Q: What does r2SCAN+U give for tetragonal FeClF2 in P4/mmm?
A: The maximum spin polarization of the current over all directions is 0.0 %, the largest altermagnetic splitting between spin-up and spin-down bands is 0.00 eV and the mean altermagnetic spin-splitting energy ⟨ΔE⟩ is 0.000 eV.

Task: estimate the r2SCAN meta-GGA result for CeOsIr in Imma.
Answer: rigidity modulus 64 GPa and tensile modulus 173 GPa

Q: What does DD-r2SCANH with spin-orbit coupling give for orthorhombic K2PtS2 in Immm?
A: The calculated band-gap energy is 2.95 eV.

Q: What does r2SCAN meta-GGA give for K3Cu2FeO4 in P42/n?
A: The calculated band-gap energy is 2.14 eV.

Q: What does HSE06 with spin-orbit coupling give for cubic ZnAl2Te4 in Fd-3m?
A: The ΔE_g (smallest vertical gap minus band gap, HSE06 with SOC) is 0.05 eV and the SOC-induced band gap narrowing (HSE06) is 0.24 eV.

Task: estimate the r2SCAN+rVV10 result for tetragonal Mg5Si2Te in P4/nmm.
Answer: mean atomic volume 23.8 Å³ per atom

Task: estimate the r2SCAN meta-GGA result for hexagonal IrTa3S6 in P6_3/mcm (nonmagnetic calculation).
Answer: rigidity modulus 81.3 GPa and tensile modulus 200 GPa

Task: estimate the HSE06 hybrid DFT result for tetragonal ordered NaSn0.5Si0.5S2 in I-42m.
Answer: calculated lowest direct bandgap 2.85 eV

Task: estimate the r2SCAN+rVV10 result for Hf4TaNb3O18 in P1.
Answer: mean atomic volume 10.2 Å³ per atom

Task: estimate the r2SCAN meta-GGA result for RbNaO in P4/nmm.
Answer: net magnetic moment μ 0.00 Bohr magnetons per atom

Q: What does r2SCAN meta-GGA give for monoclinic TlV4O10 in C2/m (remark: the magnetic order is undecided)?
A: The maximum on-site magnetic moment is 0.24 μ_B, the magnetisation μ_0M is 0.00 T, the magnitude of the spin polarization at the Fermi level is 0.0 % and the FM stabilisation energy against the most favourable competing order is -2 meV per magnetic atom.

Q: What does DFT (PBE) give for hexagonal Sc6FeSb2 in P-62m?
A: The density is 4.78 g/cm^3, the E_hull (compound itself excluded from the hull) is -12 meV per atom, the cohesion energy is 4.47 eV/atom and the D(E_F) is 1.03 per eV per atom.

Task: estimate the DFT (PBE) result for B20 CrSi.
Answer: rigidity modulus 117 GPa and tensile modulus 291 GPa
In the lab, it shows a Young's modulus of 269.78 GPa.

Task: estimate the r2SCAN+U+rVV10 result for monoclinic Be2MnF6 in C2/c (remark: the magnetic order is undecided).
Answer: maximum on-site magnetic moment 4.18 μ_B, magnetisation μ_0M 0.56 T and FM stabilisation energy against the most favourable competing order 0.0 meV per magnetic atom

Task: estimate the r2SCAN+rVV10 result for Tl2Pt3S4 in Fmmm.
Answer: density 9.30 g/cm^3, E_hull (compound itself excluded from the hull) 86 meV per atom and cohesion energy 4.35 eV/atom

Task: estimate the DFT (PBE) result for hexagonal beta-CuSCN.
Answer: mean atomic volume 17.7 Å³ per atom
When CuSCN (Pbca) is measured, the volume is 16.53 Å³/atom (diffraction).

Q: What does HSEsol give for Tl2CdGeTe4 in I-42m?
A: The calculated band-gap energy is 0.60 eV.

Task: estimate the r2SCAN+rVV10 result for monoclinic MnTe in P2_1/m.
Answer: calculated band-gap energy 1.39 eV
In experiments on MnTe (NiAs type, P63/mmc), the optical gap is 1.3 eV (bulk, p-d transition).

Task: estimate the HSE06 hybrid DFT result for monoclinic PbSeO3 in P2_1/m.
Answer: calculated lowest direct bandgap 4.17 eV
Experimentally, it has a band gap of 3.17 eV.

Q: What does r2SCAN+U give for tetragonal CsCoF4 in P4/mmm?
A: The maximum spin polarization of the current over all directions is 0.0 %, the largest altermagnetic splitting between spin-up and spin-down bands is 0.00 eV and the mean altermagnetic spin-splitting energy ⟨ΔE⟩ is 0.000 eV.

Task: estimate the r2SCAN meta-GGA result for orthorhombic Ti2NiP2 in Pmn2_1.
Answer: E_hull (compound itself excluded from the hull) 30 meV per atom and D(E_F) 0.39 per eV per atom

Task: estimate the DFT (PBE) result for double perovskite Ca2ScTaO6.
Answer: calculated lowest direct bandgap 3.80 eV

Q: What does r2SCAN meta-GGA give for rhombohedral Li4Ti3Cl8 in R3m (nonmagnetic calculation)?
A: The calculated band-gap energy is 0.84 eV.

Task: estimate the r2SCAN+rVV10 result for tetragonal AgHg2AlS4 in I-4.
Answer: rigidity modulus 16 GPa and tensile modulus 44 GPa

Task: estimate the rev-vdW-DF2 result for orthorhombic CsSr3PtI5 in Pmmm.
Answer: formation energy from the elements -1.34 eV/atom

Q: What does r2SCAN meta-GGA give for Ba2V3O9 in P21?
A: The net magnetic moment μ is 0.00 Bohr magnetons per atom.

Task: estimate the r2SCAN meta-GGA result for tetragonal Rb2CdSnO4 in I-4.
Answer: ε_∞ (r2SCAN) 3.31

Task: estimate the r2SCAN meta-GGA result for Li3MnP2 in I-42d.
Answer: net magnetic moment μ 0.67 Bohr magnetons per atom

Task: estimate the r2SCAN meta-GGA result for rhombohedral La2Hf2Ta2N5 in R-3m.
Answer: formation energy from the elements -1.30 eV/atom

Task: estimate the DFT (PBE) result for Pd8Al in I4/mmm.
Answer: formation energy from the elements -0.30 eV/atom

Task: estimate the r2SCAN meta-GGA result for SrTcO3 in I4/mcm.
Answer: maximum on-site magnetic moment 1.49 μ_B, magnetisation μ_0M 0.00 T and FM stabilisation energy against the most favourable competing order -369 meV per magnetic atom
Experimentally, SrTcO3 (perovskite, Pnma) has an ordered moment of 1.9 μB (powder, for Tc, earlier experiment).

Q: What does r2SCAN meta-GGA give for orthorhombic AgSr2O3 in Immm?
A: The density is 5.85 g/cm^3, the E_hull (compound itself excluded from the hull) is -10 meV per atom, the cohesion energy is 4.61 eV/atom and the D(E_F) is 0.10 per eV per atom.